Simulation summary

| Crystal | Symmetry | Theory | Remark | Formation energy [eV per atom] | experimental value |
|---|---|---|---|---|---|
| monoclinic Li₈Te₃SeO₁₆ | P2, No. 3 | SCAN | - | -1.68 | - |
| monoclinic SnGaAg₄Au₄ | C2, No. 5 | PET-MAD-S 1.6 (machine-learned potential) | - | -0.04 | - |
| Pd2Ge2S4TeSe | Cm | hybrid DFT (HSE06) | doubtful: it includes the strain energy of another functional's geometry | -0.42 | - |
| hexagonal Ti₂GeN | P6₃/mmc, No. 194 | DFT (r2SCAN) | - | -1.30 | - |
| monoclinic Au₅Hf | C2/m, No. 12 | DFT (PBEsol) | - | -0.31 | - |
| Mg2SnSiP4 | I-4 | hybrid DFT (HSE06) | - | -0.44 | - |
| tetragonal AlCu₃Ca₂Ge₄ | P4̄m2, No. 115 | r2SCAN+rVV10 | - | -0.42 | - |
| tetragonal GaB₄As₄Sb | I4̄, No. 82 | hybrid DFT (HSE06) | - | -0.02 | - |
| rhombohedral InTeS₂ | R3̄m, No. 166 | optB86b-vdW | doubtful: it includes the strain energy of another functional's geometry | -0.38 | - |
| orthorhombic Al₂Ga₃InN₆ | Pmm2, No. 25 | MACE-MPA-0 (machine-learned potential) | - | -0.72 | - |
| rhombohedral Zn₂HgS₂Se | R3m, No. 160 | DFT (LDA) | doubtful: it includes the strain energy of another functional's geometry | -0.55 | - |
| monoclinic AgNiSr₃ | C2/m, No. 12 | WC | doubtful: it includes the strain energy of another functional's geometry | -0.09 | - |
| trigonal In₆MgCa₂ | P3̄m1, No. 164 | hybrid DFT (HSE06) | doubtful: it includes the strain energy of another functional's geometry | -0.31 | - |
| Mg2Cd3Hg3Se2Te6 | P1 | GAM | doubtful: it includes the strain energy of another functional's geometry | -0.26 | - |
| monoclinic Pb₄Ge₂TeSe₅ | C2/m, No. 12 | WC | doubtful: it includes the strain energy of another functional's geometry | -0.38 | - |
| monoclinic GaInBa₂O₅ | Cm, No. 8 | DFT (LDA) | doubtful: it includes the strain energy of another functional's geometry | -2.37 | - |
| monoclinic Ti₂FeSi₂ | C2/m, No. 12 | DFT (r2SCAN) | - | -0.65 | - |
| trigonal Pb₂Ti₆O | P3̄m1, No. 164 | DFT (PBEsol) | - | -0.76 | - |
| ZrTaPtGe2 | Cm | SevenNet-0 (machine-learned potential) | - | -0.60 | - |
| monoclinic Pd₃Ta | P2₁/m, No. 11 | r2SCAN+SOC | doubtful: it includes the strain energy of another functional's geometry | -0.48 | Pd3Ta (I4/mmm): formation enthalpy -144.4 kJ/mol, or -0.3742 eV/atom (direct synthesis calorimetry at 1473 K) |
| tetragonal lithium indium selenide | I4₁/amd, No. 141 | DFT (PBEsol) | - | -0.78 | - |
| triclinic SnCd₂GeP₃As | P1, No. 1 | DFT (PBEsol) | - | -0.08 | - |
| monoclinic Ga₃In₃SSe₅ | Cm, No. 8 | rVV10 | - | -0.53 | - |
| Mn2FePtNi8 | Cm | DFT (PBEsol) | - | -0.12 | - |